Calculated properties

ZrBr3 (P63/mcm) / optB88-vdW / volume per atom: 31 Å³ per atom
GeSi6C (Pm) / PET-OMat-S (machine-learned potential) / volume per atom: 18 Å³ per atom
tetragonal spinel V2ZnO4, +2.4% uniaxial strain along [110] / PBE / volume per atom: 11 Å³ per atom [measured: unstrained V2ZnO4 (Fd-3m): volume = 10.62 Å³/atom (diffraction)]
TiSiO4 (Cmmm), -2.25% uniaxial strain along [100] / RPBE / energy relative to the unstrained structure: 6.082 meV atom⁻¹ / applied uniaxial stress (σ > 0 for tension): -8.984 GPa
ScAlO3 (R3m), +2% uniaxial strain along [11-20] / rev-vdW-DF2 / reciprocal of the direction-averaged inverse hole effective mass: 0.904 mₑ / energy relative to the unstrained structure: 2.627 meV atom⁻¹ / applied uniaxial stress (σ > 0 for tension): 4.053 GPa
Sn3TiSe8 (R-3m) / WC / average DOS within approximately ±0.4 eV of the Fermi level: 0.452 states/eV per atom
CaCl2, sheet, -1.5% uniaxial strain in its plane, at right angles to a shortest lattice vector / LDA (remark: doubtful) / reciprocal of the direction-averaged inverse hole effective mass: 2.918 mₑ
NiNbSi (F-43m), at 6 GPa / revPBE / volume per atom: 15 Å³ per atom
rhombohedral GaLaO3, +2.4% biaxial strain in the (0001) plane, other dimensions held / PET-OMAD-S+D3(BJ) (machine-learned potential) / energy relative to the unstrained structure: 15.49 meV atom⁻¹ / mean in-plane stress σ∥ (positive = tensile): 8.082 GPa
ordered AlTe0.5Se0.5 (R3m) / PBE+D3(BJ) / formation energy from the elements: -0.4 eV atom⁻¹
SnTeO4 (Pnma) / PBEsol / formation energy from the elements: -0.9 eV atom⁻¹
Nb2ZrN3 (P4/mmm) / PBEsol / calculated Eg: 0.0 eV
W2TiS5Se, sheet / PBE / calculated Eg: 0.2 eV
spinel Rh2MnO4, +4.5% shear strain between [001] and [110] / MACE-MPA-0 (machine-learned potential) / energy relative to the unstrained structure: 3.735 meV atom⁻¹ / σ_shear: 2.224 GPa
MoTiLi2O6 (R3) / PBE (remark: doubtful) / average electron effective mass: 2.48 mₑ
ZrTaNbN3 (Imm2), +1% uniaxial strain along [100] / rev-vdW-DF2 / calculated Eg: 0.0 eV